crystal  symmetry  case  functional  remark  result  experiment
LaZnSn  Ima2  -1.6% uniaxial strain along [010]  revPBE  -  density of electronic states g(E) within roughly 0.2 eV on either side of the Fermi level 0.619 states/eV per atom  -
Mg5In  P-62m  -0.75% uniaxial strain along [0001]  DFT (LDA)  -  strain energy -0.018 meV per atom; σ_uniaxial (tensile > 0) -0.223 GPa  -
chalcopyrite zinc silicon diarsenide  -  -  DFT-PBEsol  doubtful  one-third of the trace of the high-frequency dielectric tensor 13.05; direction-averaged n(0) 3.613  electronic permittivity 10.308 (in the basal plane), refractive index 3.19 (chalcopyrite, at 10600 nm)
BaCdTe₂  R3̄m  at 6 GPa  PET-OMAD-S (machine-learned potential)  -  mean atomic volume 30.1 Å³/atom  -
BiSbTe₃  -  nanosheet, +0.75% biaxial strain in its plane  DFT-PBEsol  -  electron affinity χ 4.51 eV  -
GaAl3N4  P-43m  +1.8% shear strain between [001] and [110]  CHGNet 0.3.0 (machine-learned potential)  -  strain energy 1.248 meV per atom; τ_shear 1.986 GPa  -
GaScO₃  Cm  -  RPBE  -  theoretical smallest valence-to-conduction band gap at the same k-point 3.273 eV  -
wurtzite InSb  P63mc  -  DFT (LDA)  without LO-TO splitting  maximum zone-center phonon frequency (no LO-TO splitting) 182 cm^-1  InSb (zinc blende, F-43m): highest zone-centre phonon 180 cm⁻¹ (Raman spectroscopy)